crystal & space group & functional & volume [Å³ per atom] & experiment \\
\hline
Sr$_{4}$SO$_{3}$ & P$\bar{4}$3m, no. 215 & r²SCAN & 25 & - \\
diphosphorus trioxide & Cmc2$_{1}$, no. 36 & PBEsol & 16 & P2O3 (P21/m): volume = 16.60 Å³/atom (diffraction) \\